When WCoPt [Imm2, No. 44] is calculated with r2SCAN, the maximum local moment m_max is 1.28 μB, the saturation magnetization is 0.00 T, the unsigned degree of spin polarisation at EF is 0.00 % and the energy change from FM to the most stable non-FM ordering is -49 meV per magnetic atom.
When Mg₃FeAlGeO₈ [R3m, No. 160] is calculated with r2SCAN+U, the maximum local moment m_max is 3.77 μB, the saturation magnetization is 0.00 T and the energy change from FM to the most stable non-FM ordering is -13 meV per magnetic atom.
When Mn4Co [I4/mmm] is calculated with r2SCAN, the maximum local moment m_max is 3.75 μB, the saturation magnetization is 0.00 T and the unsigned degree of spin polarisation at EF is 0.00 %.
We ran r2SCAN+rVV10 on Ba₆O [R3̄, No. 148] and found that its maximum local moment m_max is 0.03 μB, its saturation magnetization is 0.03 T and its unsigned degree of spin polarisation at EF is 30 %.
We ran r2SCAN on Mn2CoAl3 [P4/mmm] and found that its maximum local moment m_max is 3.12 μB, its saturation magnetization is 0.00 T, its unsigned degree of spin polarisation at EF is 0.00 % and its energy change from FM to the most stable non-FM ordering is -16 meV per magnetic atom.
When SrCuF₄ [I4/mcm, No. 140] is calculated with r2SCAN+U, the maximum local moment m_max is 0.79 μB, the saturation magnetization is 0.00 T and the energy change from FM to the most stable non-FM ordering is -1 meV per magnetic atom.
When GaCrVO₄Br [C2/m, No. 12] is calculated with r2SCAN+U, the maximum local moment m_max is 2.48 μB, the saturation magnetization is 0.00 T and the energy change from FM to the most stable non-FM ordering is -1 meV per magnetic atom.
We ran r2SCAN on SrRu₂O₆ [P3̄1m, No. 162] and found that its maximum local moment m_max is 1.41 μB, its saturation magnetization is 0.00 T and its energy change from FM to the most stable non-FM ordering is -207 meV per magnetic atom. As measured, SrRu2O6 (P-31m) has an ordered moment of 1.471 μB (for Ru, 20 K, neutron powder diffraction).
When LaCoGe [P4/nmm] is calculated with r2SCAN, the maximum local moment m_max is 1.48 μB, the saturation magnetization is 0.00 T and the unsigned degree of spin polarisation at EF is 0.00 %.
When NiGa₁₂O₁₉ [R3̄, No. 148] is calculated with r2SCAN (remark: the magnetic order is undecided), the maximum local moment m_max is 1.64 μB, the saturation magnetization is 0.07 T and the energy change from FM to the most stable non-FM ordering is 0.0 meV per magnetic atom.
When alpha-VIr is calculated with r2SCAN (remark: the magnetic order is undecided), the maximum local moment m_max is 0.28 μB, the saturation magnetization is 0.00 T, the unsigned degree of spin polarisation at EF is 0.00 % and the energy change from FM to the most stable non-FM ordering is -1 meV per magnetic atom.
We ran r2SCAN+rVV10 on NiPtSe2Br2 [P-3m1] (remark: the magnetic order is undecided) and found that its maximum local moment m_max is 1.53 μB, its saturation magnetization is 0.17 T and its energy change from FM to the most stable non-FM ordering is 0.0 meV per magnetic atom.
When NaCa2Ni2V2O8(AsO4) [P21/c] is calculated with r2SCAN+U (remark: the magnetic order is undecided), the maximum local moment m_max is 1.71 μB, the saturation magnetization is 0.00 T and the energy change from FM to the most stable non-FM ordering is 0.0 meV per magnetic atom.
We ran r2SCAN on Sr3LaCo2H12 [Pn-3m] and found that its maximum local moment m_max is 0.97 μB, its saturation magnetization is 0.00 T, its unsigned degree of spin polarisation at EF is 0.00 % and its energy change from FM to the most stable non-FM ordering is -22 meV per magnetic atom.
When Ca₂Y [I4/mmm, No. 139] is calculated with PBEsol, the maximum local moment m_max is 0.38 μB, the saturation magnetization is 0.10 T, the unsigned degree of spin polarisation at EF is 33 % and the energy change from FM to the most stable non-FM ordering is 9 meV per magnetic atom.
We ran r2SCAN+U on Mn₂PdO₆ [Pnnm, No. 58] and found that its maximum local moment m_max is 2.51 μB, its saturation magnetization is 0.00 T and its energy change from FM to the most stable non-FM ordering is -24 meV per magnetic atom.
When MnNi₇ [Fm3̄m, No. 225] is calculated with r2SCAN, the maximum local moment m_max is 3.51 μB, the saturation magnetization is 1.15 T, the unsigned degree of spin polarisation at EF is 67 % and the energy change from FM to the most stable non-FM ordering is 87 meV per magnetic atom.
We ran r2SCAN+U on FeB₂O₄ [I4̄2d, No. 122] (remark: the magnetic order is undecided) and found that its maximum local moment m_max is 3.49 μB, its saturation magnetization is 0.24 T and its energy change from FM to the most stable non-FM ordering is -2 meV per magnetic atom.
We ran r2SCAN on MnFeRh2 [P4/mmm] and found that its maximum local moment m_max is 3.94 μB, its saturation magnetization is 1.93 T, its unsigned degree of spin polarisation at EF is 42 % and its energy change from FM to the most stable non-FM ordering is 80 meV per magnetic atom.
We ran r2SCAN on nickel chromate (NiCrO₄) [Cmcm, No. 63] and found that its maximum local moment m_max is 1.57 μB, its saturation magnetization is 0.00 T and its energy change from FM to the most stable non-FM ordering is -15 meV per magnetic atom.
When Cu₂ZnPdO₄ [Cmmm, No. 65] is calculated with r2SCAN+U, the maximum local moment m_max is 0.62 μB, the saturation magnetization is 0.00 T and the energy change from FM to the most stable non-FM ordering is -17.8 meV per magnetic atom.
When Na₅NiO₄ [Pbca, No. 61] is calculated with r2SCAN, the maximum local moment m_max is 1.81 μB, the saturation magnetization is 0.00 T and the energy change from FM to the most stable non-FM ordering is -6 meV per magnetic atom.
We ran r2SCAN on Ti₃V₂O₆ [C2/m, No. 12] and found that its maximum local moment m_max is 2.04 μB, its saturation magnetization is 0.21 T, its unsigned degree of spin polarisation at EF is 98 % and its energy change from FM to the most stable non-FM ordering is -77 meV per magnetic atom.
We ran r2SCAN+U on cupric oxide (CuO) [P2/m, No. 10] and found that its maximum local moment m_max is 0.64 μB, its saturation magnetization is 0.00 T and its energy change from FM to the most stable non-FM ordering is -35 meV per magnetic atom. In the lab, CuO (C2/c) shows an ordered moment of 0.65 μB (for Cu).
We ran r2SCAN+rVV10 on CuCl2 [Pnma] and found that its maximum local moment m_max is 0.58 μB, its saturation magnetization is 0.00 T and its energy change from FM to the most stable non-FM ordering is -3 meV per magnetic atom. As measured, CuCl2 (monoclinic layered, C2/m) has an ordered moment of 0.5 μB (for Cu, 2 K, neutron powder diffraction).
We ran r2SCAN+U on Cr₂Ti₂O₇ [P1̄, No. 2] and found that its maximum local moment m_max is 2.37 μB, its saturation magnetization is 0.00 T and its energy change from FM to the most stable non-FM ordering is -26 meV per magnetic atom.
When ZnMnS₂ [P4̄m2, No. 115] is calculated with HSE06, the maximum local moment m_max is 4.29 μB, the saturation magnetization is 0.00 T and the energy change from FM to the most stable non-FM ordering is -76 meV per magnetic atom.
When Sr₃DyMn₂O₈ [Amm2, No. 38] is calculated with r2SCAN (remark: 4f moments left out; the magnetic order is undecided), the maximum local moment m_max is 2.97 μB, the saturation magnetization is 0.46 T, the unsigned degree of spin polarisation at EF is 100 % and the energy change from FM to the most stable non-FM ordering is 2 meV per magnetic atom.
When Ti₂Co₃Sn₂ [R3m, No. 160] is calculated with r2SCAN (remark: the magnetic order is undecided), the maximum local moment m_max is 1.38 μB, the saturation magnetization is 0.00 T and the unsigned degree of spin polarisation at EF is 0.00 %.
When CeTiN₂ [Pmmn, No. 59] is calculated with r2SCAN, the maximum local moment m_max is 0.52 μB, the saturation magnetization is 0.00 T, the unsigned degree of spin polarisation at EF is 0.00 % and the energy change from FM to the most stable non-FM ordering is -16 meV per magnetic atom.
When CaNi₄O₈ [P2₁/m, No. 11] is calculated with r2SCAN+U, the maximum local moment m_max is 1.62 μB, the saturation magnetization is 0.00 T and the energy change from FM to the most stable non-FM ordering is -10.6 meV per magnetic atom.
When FeNi₇ [Fm3̄m, No. 225] is calculated with r2SCAN, the maximum local moment m_max is 3.13 μB, the saturation magnetization is 1.09 T, the unsigned degree of spin polarisation at EF is 67 % and the energy change from FM to the most stable non-FM ordering is 61 meV per magnetic atom.